Simulation summary

crystal, space group, case, method, result, experimental value
CoZnSb, F-43m, "tin atom occupying an antimony lattice site, sublattice concentration 1/8", r²SCAN, lattice constant a 5.848 Å; mean distance from the doped site to its 4 nearest neighbours 2.577 Å; change in volume per atom 0.133 %, -
NiB, Cmcm, -, r²SCAN, lattice constant a 2.920 Å; lattice constant b 7.307 Å; lattice constant c 2.962 Å, "a = 2.925, b = 7.396, c = 2.966 Å (diffraction, on the paper's own axes)"
ScIBr, P21/m, -, r2SCAN+D3(BJ), lattice constant a 6.681 Å; lattice constant b 3.896 Å; lattice constant c 6.896 Å; density 4.660 g/cm³; mean distance to the nearest neighbour 2.780 Å; β of the conventional cell 91.29 °, -
Pt4Sn, Imma, -, r²SCAN, lattice constant a 3.919 Å; lattice constant b 5.587 Å; lattice constant c 15.11 Å; density 18.05 g/cm³; mean distance to the nearest neighbour 2.734 Å; shortest distance between two atoms 2.681 Å, -
L21 NbRu2Al, -, "gallium atom occupying an aluminum lattice site, sublattice concentration 1/8", r²SCAN, lattice constant a 6.154 Å; mean distance from the doped site to its 8 nearest neighbours 2.676 Å; change in volume per atom 0.014 %, -
rock-salt strontium oxide, -, "vanadium atom occupying a strontium lattice site, sublattice concentration 1/16", PBEsol, lattice constant a 5.078 Å; mean distance from the doped site to its 6 nearest neighbours 2.351 Å; change in volume per atom -3.245 %, -
YMnRuC2, I-4m2, -, PBEsol, lattice constant a 3.619 Å; lattice constant c 9.487 Å, -
Ti3HfCN3, Pm-3m, -, r²SCAN, lattice constant a 4.343 Å, -
La2PtNi3As4, C222, -, r²SCAN, lattice constant a 6.093 Å; lattice constant b 6.103 Å; lattice constant c 9.522 Å, -
ordered Si0.5Ge0.125Sn0.375, P3m1, "indium atom occupying a tin lattice site (site 1 of 3), dopant: In, 8.33%", r²SCAN, lattice constant a 4.157 Å; lattice constant c 13.71 Å; mean distance from the doped site to its 4 nearest neighbours 2.562 Å; change in volume per atom -0.115 %, -
WAlO4, C2/m, -, PBEsol, lattice constant a 9.120 Å; lattice constant b 5.718 Å; lattice constant c 4.563 Å, "a = 9.069, b = 5.705, c = 4.541 Å (X-ray diffraction, on the paper's own axes)"
Hg6SeTe5, P2, -, r²SCAN, lattice constant a 7.977 Å; lattice constant b 4.691 Å; lattice constant c 10.31 Å, -